DFT results

formula & symmetry & system & functional & result & measured \\
\hline
cubic lanthanum phosphide (LaP$_{2}$) & Fm$\bar{3}$m & - & r2SCAN-L & mean atomic volume 26.6 Å³ per atom & LaP2 (Cc): volume = 22.77 Å³/atom (diffraction) \\
orthorhombic GeLi$_{8}$O$_{8}$Sn & Amm2 & +1.5% shear, axes [010] and [001] & r2SCAN & orientationally averaged effective hole mass (harmonic average) 1.573 m_0; median energy of optical transitions 10.25 eV; ΔE vs. the undeformed cell 0.295 meV atom⁻¹; shear stress 0.615 GPa & - \\
RhPdBi & P4/nmm & - & r2SCAN+rVV10 & mean atomic volume 18.6 Å³ per atom & - \\
monoclinic indium gallium aluminum telluride (InGaAlTe$_{3}$) & Cm & (001) in-plane biaxial strain of +1.6% & rev-vdW-DF2 & calculated E$_{g}$ 0.96 eV & - \\
D019 WIr3 & P63/mmc & +4.5% shear strain between [11-20] and [1-100] & r2SCAN & mean nearest-neighbor separation 2.701 angstrom; shortest Ir–neighbor distance in the first coordination shell 2.697 angstrom; maximum first-shell bond length around iridium 2.820 angstrom & - \\
orthorhombic zirconium telluride (ZrTe$_{5}$) & Cmcm & (001) in-plane biaxial strain of -3% & rev-vdW-DF2 & mean atomic volume 32.0 Å³ per atom & - \\
Fe2MnNi5 & Pmmm & - & SevenNet-0 (machine-learned potential) & heat of formation 0.01 eV atom⁻¹ & - \\
cubic LaMn$_{7}$O$_{12}$ & - & - & HSE06 & highest spin moment of any atom 3.938 μB & LaMn7O12 (monoclinic quadruple perovskite I2/m, C2/m): ordered moment = 3.86 μB (for Mn, 1.5 K, neutron powder diffraction) \\